Crystal  Symmetry  System  experiment  Theory  Remark  Result
W3Au  Pm-3n  +0.8% uniaxial strain along [111]  -  r2SCAN meta-GGA  -  E_strained − E_unstrained 0.221 meV atom⁻¹; σ_uniaxial (tensile > 0) 0.737 GPa
CN  F-43m  -  -  TPSS  -  theoretical VBM–CBM gap 0.0 eV
SnHgSeTe  Amm2, orthorhombic  cell parameters taken from PbSnSeTe  -  DFT-LDA  -  near-Fermi-level density of states (DOS, window half-width ≈ 0.2 eV) 0.526 states/eV per atom; ⟨v_F⟩ 4.812 10⁵ m/s
Fe2SrBa3O9  P-3m1, trigonal  -  -  DFT (PBEsol)  doubtful  hole eff. mass (directional harmonic avg.) 2.025 m_0
Mg2Hg2S3Te  P4mm, tetragonal  -  -  HSE06 hybrid DFT  -  theoretical VBM–CBM gap 0.0 eV
Rh5NiCe2B2  I4/mmm, tetragonal  -  -  MACE-MPA-0 (machine-learned potential)  -  G_H 51.92 GPa; Hill Young's modulus E_H 142.1 GPa; C11 252.1 GPa; C12 167.2 GPa; C13 123.3 GPa; C33 286.4 GPa
MoGaF6  Fm-3m  -  -  r2SCAN meta-GGA  -  theoretical density 3.802 g/cc; average nearest-neighbor distance 1.907 angstrom; lattice constant a 7.876 angstrom; average Ga-site bond length (6 nearest neighbors) 1.886 angstrom
Mg4Cd3SSe6  Cm, monoclinic  -  -  r2SCAN meta-GGA  -  theoretical density 4.168 g/cc; average nearest-neighbor distance 2.559 angstrom; lattice constant a 14.04 angstrom; cell parameter along the b axis 4.233 angstrom; c-axis length 12.66 angstrom; angle between the a and c axes of the conventional cell 95.60 degrees
C3H5NS2  P-1  -  -  r²SCAN+D3(BJ)  -  average electron effective mass 3.28 m_0
AsOFCl2  P21/c, monoclinic  P = 1 GPa  -  rev-vdW-DF2  -  volume per atom 21 Å³/atom
pyrochlore Ta2Ca2O7  -  ε_[111] = -1.6%, uniaxial  -  HSE06 hybrid DFT  -  theoretical minimum direct band gap 3.749 eV; hole eff. mass (directional harmonic avg.) 1.711 m_0; E_strained − E_unstrained 3.194 meV atom⁻¹; σ_uniaxial (tensile > 0) -4.715 GPa
hexagonal Mn3Ge  P63/mmc  +1.5% uniaxial strain along [0001]  unstrained Mn3Ge (hexagonal, breathing kagome, P63/mmc): ordered moment = 2.2 μB (for Mn, 10 K, polarized neutron diffraction)  r2SCAN meta-GGA  -  near-Fermi-level density of states (DOS, window half-width ≈ 0.2 eV) 0.736 states/eV per atom; highest spin moment of any atom 3.537 Bohr magnetons; E_strained − E_unstrained 1.727 meV atom⁻¹; σ_uniaxial (tensile > 0) 2.147 GPa
IrTeBr  P3m1, trigonal  -  -  r2SCAN meta-GGA  -  hole eff. mass (directional harmonic avg.) 0.946 m_0
CuCo2Hf2  P4/mbm, tetragonal  cell parameters taken from Hf2Co2Au  -  PET-OMat-S (machine-learned potential)  -  C44 57.63 GPa; Poisson's ratio (Voigt–Reuss–Hill average) 0.363; v_L (polycrystal) 3.886 km/s; polycrystalline shear wave velocity 1.803 km/s; Debye temperature from elastic constants 240.3 K
Ga5CoLu  P4/mmm, tetragonal  -  -  mBEEF  -  volume per atom 16 Å³/atom
SnGePb4  P-3m1, trigonal  -  -  BLYP  -  near-Fermi-level density of states (DOS, window half-width ≈ 0.4 eV) 0.298 states/eV per atom
Si5Se6  C2/m, monoclinic  -  -  HSE06 hybrid DFT  doubtful: it includes the strain energy of another functional's geometry  enthalpy of formation 0.0 eV per atom
AlMn  Pm-3m, cubic  tetrahedral spin order  -  HISS  doubtful: it includes the strain energy of another functional's geometry  energy difference ΔE with respect to the FM-initialised solution 88.07 meV per Mn atom
Zn4CuAg  C2/m, monoclinic  -  -  DFT (PBEsol)  -  volume per atom 14 Å³/atom
KCl3  R-3m, rhombohedral  -  -  PBEsol+D3(BJ)  -  theoretical minimum direct band gap 2.863 eV
GaTlSTe  P3m1, trigonal  biaxially strained by +3% in the (0001) plane, cell otherwise fixed  -  r²SCAN+D4  -  near-Fermi-level density of states (DOS, window half-width ≈ 0.2 eV) 0.069 states/eV per atom
2H-TaTe2  -  -  TaTe2 (phase not stated): density = 9.4 g/cm³ (monoclinic)  r²SCAN+D3(BJ)  -  theoretical density 8.811 g/cc; average nearest-neighbor distance 2.792 angstrom; lattice constant a 3.679 angstrom; c-axis length 14.03 angstrom; shortest Ta nearest-neighbor distance 2.792 angstrom
ZnSiP2  Pna21, orthorhombic  ε_[100] = +1.5%, uniaxial  unstrained ZnSiP2 (I-42d): refractive index = 3.06 (at 900 nm, in the basal plane, 300 K)  MS2  -  lowest photon energy hν with α ≥ 10 μm⁻¹ 2.971 eV; reflectivity at 589 nm 29.84 %; n(589 nm) 3.408; extinction coefficient at 589 nm 0.001; n(193 nm) 1.727; extinction coefficient at 193 nm 2.679
BiBaSbB2O7  R3, rhombohedral  -  -  HSE06 hybrid DFT  -  average electron effective mass 0.60 m_0